formula; symmetry; system; theory; remark; result; experiment
Zr4GaSnC2; P-6m2; -; SevenNet-l3i5 (machine-learned potential); -; E_f -0.8 eV per atom; -
ordered In0.2Ga0.8N; Cm; 3 GPa; PET-OMAD-S (machine-learned potential); -; volume per atom 12 Å3/atom; -
KGaBr6; P1; -; EV93; doubtful; hole effective mass (harmonic mean over directions) 3.305 mₑ; -
Pb2Zn2SSe3; P3m1; -; mTASK; -; electron effective mass 0.53 mₑ; -
cubic scandium nitride; -; -; HSE06; -; computed bandgap 0.9 eV; band gap 0.9 eV
La; Im-3m; at 2 GPa; r2SCAN; -; volume per atom 36 Å3/atom; La (Fm-3m) at ambient pressure: volume 37.03 Å³/atom (diffraction)
WTiMo2Te8; Imm2; [010] axis strained uniaxially by -2.4%; r2SCAN+rVV10; -; "density of states within about 0.4 eV of the Fermi energy 0.351 states/eV per atom; ΔE vs. the undeformed cell 2.061 meV per atom; uniaxial stress (tension positive) -0.971 GPa"; -
Pb4SSe2Te; P-4m2; -; PBEsol; without LO-TO splitting; maximum zone-center phonon frequency (no LO-TO splitting) 191 cm⁻¹; -
KYbBr3; Pm-3m; (111)-plane biaxial strain: +1.5%; PBEsol; doubtful: two programs disagree under PBEsol; ΔE vs. the undeformed cell 1.386 meV per atom; -
SrSn2Se3; Immm; [010] axis strained uniaxially by +1.2%; HSE06; -; "unit-cell parameter a 4.324 Å; lattice parameter b 6.175 Å; c-axis length 13.00 Å; crystal density 5.377 g/cm3; average nearest-neighbor distance ⟨dNN⟩ 3.040 Å; shortest Se–neighbor distance in the first coordination shell 3.024 Å"; -
Zn2Ta3O8; C2/m; -; MACE-MPA-0 (machine-learned potential); -; B0 108 GPa; -
Ir3AgCu2; P3m1; -; PBEsol; -; volume per atom 14 Å3/atom; -
C4H12I4N2; P-1; 1.5 GPa; HSE06; -; computed bandgap 2.7 eV; -
Ga2SSeTe; Cm; -; PBEsol; -; "ΘD (elastic) 217.4 K; hole effective mass (harmonic mean over directions) 0.588 mₑ"; -
LiZn2AlO4; I-42m; -; OFR2; -; volume per atom 11 Å3/atom; -
TlUF6; R-3; -; HSE06; -; computed bandgap 4.4 eV; -
rock-salt chromium monocarbide; -; -; PBEsol; -; "crystal density 6.460 g/cm3; average nearest-neighbor distance ⟨dNN⟩ 2.019 Å; unit-cell parameter a 4.037 Å; average Cr-site bond length (6 nearest neighbors) 2.019 Å"; a = 4.03 Å (NaCl type)
AgH2OCl; Pmma; -1% biaxial strain in the (001) plane; HSE06; -; "computed smallest valence-to-conduction band gap at the same k-point 2.949 eV; median energy of optical transitions 10.37 eV"; -
LaAgO3; Pm-3m; -; SevenNet-l3i5 (machine-learned potential); -; E_f -1.5 eV per atom; -
germanium diselenide; I-42d; under biaxial strain of +2.4% in the (001) plane, other dimensions fixed; HSE06; doubtful; electron effective mass 0.77 mₑ; -
YGaCl6; R-3; using the BiGaCl6 cell parameters; DD-r2SCANH; -; computed smallest valence-to-conduction band gap at the same k-point 5.788 eV; -
Cd2PtSSe2; P-3m1; -; PBEsol; -; volume per atom 20 Å3/atom; -
Rb2K2CdBi2; R-3m; -; PBEsol; -; volume per atom 48 Å3/atom; -
Mn2CoSn3; Cmmm; -; PET-OMat-S (machine-learned potential); -; volume per atom 18 Å3/atom; -